1T-palladium diselenide (P-3m1), isolated sheet, thickness of 4 layers / LDA / work function 5.38 eV; vs experiment: PdSe2 (puckered pentagonal layered, Pbca): work function = 4.88 eV (film, 20 layers, Kelvin probe force microscopy)
Pd4AuCu, (110) film, about 12 Å thick, with Ag for the outermost Au / r²SCAN / work function 4.94 eV
CuPd2Sc (100) surface (I4/mmm), 6.0-Å-thick slab / r²SCAN+SOC / work function 4.03 eV
Al7Ta6, (10-11) thin film, roughly 13 Å in thickness, outermost Al sites occupied by Ge / r²SCAN / work function 3.91 eV
In2PdSc (110) surface (C2/m), 4.5-Å-thick slab / r²SCAN / work function 4.02 eV
In3Ag8 (100) surface (C2/m), 13.5-Å-thick slab / PBEsol / work function 4.23 eV
AlTi5Sb2 (101) surface (I4/mcm), 9.2-Å-thick slab / HSE06 / work function 3.82 eV
Mg5Bi, (10-10) film, about 8 Å thick ({11-20} on the underlying hexagonal axes), with In for the outermost Mg / HSEsol / work function 3.88 eV